DFT results

CaThBr$_{6}$ in Pmma / rVV10 / formation energy -2.14 eV/atom
Zr$_{4}$GaSb in P4/mcc / DFT (r2SCAN) / lattice constant a 6.772 Å / lattice constant c 5.644 Å
TaCu$_{2}$Zn$_{3}$ in P4/mmm, neutral Cu antisite on the Ta site ($\mathrm{Cu_{Ta}}$), 24-atom cell / GAM / density of states within about 0.4 eV of the Fermi level 0.397 states/eV per atom
SrAsH(110) slab in P2$_{1}$/m, 9.5 Å film / BEEF-vdW / calculated band gap 1.04 eV
LaAl3O6 in C2/c, Hf substituting for La, 1 in 4 / vdW-DF-cx (remark: doubtful: the moment doesn't fit the electron count, so bands are partly filled on this k-mesh) / net spin moment of the cell 0.889 μB / largest spin moment on one atom 0.578 μB
HfZr$_{2}$Ti$_{4}$N$_{7}$ in R3m / rev-vdW-DF2 / density of states within about 0.4 eV of the Fermi level 0.393 states/eV per atom
MgRh$_{4}$Se$_{8}$(001) slab in F$\bar{4}$3m, 15.6 Å film / r2SCAN+SOC / density of states within about 0.2 eV of the Fermi level 0.568 states/eV per atom
YZrZn2 in Fm-3m, (110) surface, 9.6 Å film / hybrid DFT (HSE06) / density of states within about 0.2 eV of the Fermi level 0.695 states/eV per atom
SrCa$_{5}$Zn$_{4}$Ga$_{2}$ in P3m1 / DFT (r2SCAN) / volume 25.2 Å³/atom
TaCr2 in Fd-3m, Li substituting for Cr, 1 in 16 / HSE03 / density of states within about 0.4 eV of the Fermi level 0.528 states/eV per atom
CrPt$_{3}$ in P6$_{3}$/mmc / TM / density of states within about 0.4 eV of the Fermi level 1.313 states/eV per atom / spin polarisation near the Fermi level 51.50 % / largest spin moment on one atom 2.645 μB; vs measured: CrPt3 (Pm-3m): ordered moment 2.88 μB (for Cr, polarized neutron diffraction)
La$_{6}$CO$_{5}$ in C2/m, neutral O-site vacancy ($\mathrm{V_{O}}$) (site 1 of 3), 36-atom cell, from the pure elements / MACE-MPA-0 (machine-learned potential) / formation energy 6.47 eV
Y$_{2}$RhNiAl, (100) thin film, about 8 Å thick (on the ordered crystal's own axes), with Ga for the outermost Al / BEEF-vdW / work function 3.63 eV
LaPdGa$_{4}$ in Cmcm / PET-OMat-S (machine-learned potential) / volume 19.9 Å³/atom
LaPd4Ga in Cmmm, Zn substituting for Ga, 1 in 6 / SevenNet-0 (machine-learned potential) / substitution energy 0.54 eV
α-PbO2-type titania, Cu replacing Ti ($\mathrm{Cu_{Ti}}$), 12.5% Cu / DFT (r2SCAN) / net spin moment of the cell 1 μB / largest spin moment on one atom 0.525 μB